Calculated properties

As measured, Zn2Zr (Fd-3m) has a = 7.41 Å (cubic). Within DFT (r2SCAN), C15 Zn2Zr is found to have a cell parameter a of 7.357 Å. In experiments on La2O3 (A-type, P-3m1), the formation enthalpy is -3.719 eV/atom. cubic La2O3 in Ia-3 was studied in SCAN, where its heat of formation equals -3.73 eV per atom. Experimentally, RbY(TeO3)2 (Pnma) has a volume of 17.90 Å³/atom (298 K, diffraction). RbY(TeO3)2 in Pnma was studied in LAK, where its atomic volume equals 18.6 Å³ per atom. NaMnF3 in Pnma was studied in r2SCAN0 (remark: in its own antiferromagnetic order), where its magnetic moment per atom equals 0.00 μB per atom. Measurements on LiCl (Fm-3m) find a volume of 17.00 Å³/atom (diffraction). rock-salt LiCl in Fm-3m was studied in HSE06+D3, where its atomic volume equals 15.6 Å³ per atom. Within r2SCAN+D3, C14 HfMn2 in P63/mmc is found to have a spin moment per Hf atom of 0.21 μ_B and a spin moment per Mn atom of 3.10 μ_B. Within r2SCANh, L12 AlZr3 is found to have a heat of formation of -0.30 eV per atom. Measurements on GaMo3 (Pm-3n) find a formation enthalpy of -66.4 kJ/mol (powder, high-temperature direct synthesis calorimetry). Within DFT (r2SCAN), A15 GaMo3 in No. 223 is found to have a heat of formation of -0.19 eV per atom. When ReB4 (P63/mmc) is measured, a = 2.93, c = 10.815 Å (hexagonal, puckered boron layers linked by B2 dumbbells, 300 K, synchrotron powder XRD). ReB4 in P63/mmc was studied in optB88-vdW, where its cell parameter a equals 2.943 Å and its length of lattice vector c equals 10.837 Å. Fe2As (diiron arsenide) in No. 129 was studied in rVV10, where its magnetic moment per atom equals 1.11 μB per atom. Measurements on Zn (P63/mmc) find a highest zone-centre phonon of 4.57 THz, or 152 cm⁻¹ (hcp, 80 K, Γ3+ mode). hcp Zn in P63/mmc was studied in MS2 (remark: without LO-TO splitting), where its highest Γ-point phonon frequency equals 145 cm^-1. rocksalt vanadium nitride in No. 225 was studied in optB88-vdW, where its magnetic moment per atom equals 0.00 μB per atom.